DFT results

According to r2SCAN, Cs2C(CN) in I4/mmm has a volume per atom of 30.8 Å^3/atom. Experimentally, FeCl2 (R-3m) has a formation enthalpy of -341.8 kJ/mol, or -1.181 eV/atom (298 K, review of thermochemical data). At the r2SCAN level, lawrencite (FeCl2) in R-3m shows a ΔHf of -1.10 eV atom⁻¹. At the r²SCANh level, PtKCsP₂ in Cmcm shows a magnetic moment of 0.00 μ_B/atom. According to HSE06, Rb2Pt3S4 in Fmmm has a theoretical energy band gap of 2.37 eV. According to r2SCAN, RhDyP in P6̄m2 (remark: 4f moments left out) has a magnetic moment of 0.00 μ_B/atom. According to the free ion's multiplets, Hg₅Sm₃ in Cmcm has a μ_eff (free f ion, 300 K) of 1.6 μB. At the r²SCAN+U level, Fe₄Ac₃LaO₁₂ in Im3̄m shows a volume per atom of 12.5 Å^3/atom. According to PBE, BaCeN2 in P63/mmc has a volume per atom of 18.6 Å^3/atom. At the PBE level, Ni₃LiC in Pm3̄m shows a max. atomic moment of 0.17 μB, a saturation magnetization of 0.13 T, a magnitude of the spin polarization at the Fermi level of 53 % and an energy gain of the FM state over the most stable alternative spin configuration of 3.4 meV per magnetic atom. According to r²SCAN+rVV10, Cu₃Sr₂O₄Br₂ in I4/mmm has a theoretical energy band gap of 0.14 eV. At the DD-r²SCANH with spin-orbit coupling level, CaGeF6 in Pna21 shows a DD-r2SCANH minimum direct gap minus fundamental gap of 0.00 eV. According to r2SCAN, ZrTaNi2Si2 in P-62m has a magnetic moment of 0.00 μ_B/atom.